Computed values

| formula | symmetry | case | method | atomic volume [Å³ per atom] | experiment |
|---|---|---|---|---|---|
| C6H14N8NiO2 | P2_1/c | pressurized to 2 GPa | rVV10 | 8.0 | C6H14N8NiO2 (P21/c) at ambient pressure: volume = 8.97 Å³/atom (100 K, diffraction) |
| HfPdAgAl | P42/mmc | - | r2SCAN | 16.9 | - |
| PbZn2O3 | Immm | - | optB88-vdW | 12.9 | - |
| Ca3WO6 | P21/c | +1% biaxial strain in the (100) plane | SevenNet-0 (machine-learned potential) | 13.5 | unstrained Ca3WO6 (P21/c): volume = 12.91 Å³/atom (diffraction) |
| SnGe10C3 | Imm2 | - | PET-MAD-S 1.6 (machine-learned potential) | 18.8 | - |
| Al2Cu | P-3m1 | - | LDA | 14.0 | Al2Cu (I4/mcm): volume = 14.96 Å³/atom (diffraction) |
| CaCoO2 | P4/mmm | pressurized to 4 GPa | SevenNet-l3i5 (machine-learned potential) | 11.7 | - |
| MnPtNi2N | P4/mmm | parallel spins | PBEsol | 10.9 | - |
| AgAlO2 | R3m | - | PBEsol | 12.3 | AgAlO2 (P63/mmc): volume = 11.09 Å³/atom (diffraction) |
| Sn2PbCdSe4 | Cmmm | - | N12 | 26.2 | - |
| WPd3Rh5 | Imm2 | - | r2SCAN | 14.2 | - |
| YCuZnIn2 | I4mm | - | PBEsol | 20.0 | - |